Simulation summary

r2SCAN run on AgSb2O6 (C2/c, No. 15) finished: mean atomic volume = 12.9 Å³/atom
r2SCAN+U run on lithium manganese phosphate (I212121, No. 24) finished: mean atomic volume = 11.4 Å³/atom; vs lab value: LiMnPO4 (Pnma): volume 10.81 Å³/atom (diffraction)
r2SCAN run on Pd5Ge2 (C2/c) finished: mean atomic volume = 15.4 Å³/atom
r2SCAN run on Al6ZnGeP8 (Cm, No. 8) finished: mean atomic volume = 20.4 Å³/atom
r2SCAN run on SrNaSiTe3 (C2/m, No. 12) finished: mean atomic volume = 35.2 Å³/atom
r2SCAN run on TaTi2Y2RbO10 (P21/c, No. 14) finished: mean atomic volume = 13.9 Å³/atom
PBEsol run on CdZr2N (P63/mmc, No. 194) finished: mean atomic volume = 17.1 Å³/atom
HSE06 run on Cu5NiCa6As6 (P-62m, No. 189) finished: mean atomic volume = 20.0 Å³/atom
r2SCAN+rVV10 run on GaHgIO6 (P-31c, No. 163) finished: mean atomic volume = 12.4 Å³/atom
PBEsol run on AuNb2Ta (P4/nmm, No. 129) finished: mean atomic volume = 17.4 Å³/atom
r2SCAN+U run on Sm2MnInO6 (P21/c) finished: mean atomic volume = 12.7 Å³/atom
r2SCAN+rVV10 run on TlIn2B3O9 (P-3c1, No. 165) finished: mean atomic volume = 10.7 Å³/atom
HSE06 run on TaMoO4 (P2/c) finished: mean atomic volume = 11.7 Å³/atom
PBEsol run on GaRu2Dy2Si3 (P21/m, No. 11) finished: mean atomic volume = 17.5 Å³/atom
r2SCAN+rVV10 run on Ti8Na3B18 (P-6m2, No. 187) finished: mean atomic volume = 10.0 Å³/atom
r2SCAN+rVV10 run on VAcO4 (Pnma, No. 62) finished: mean atomic volume = 14.1 Å³/atom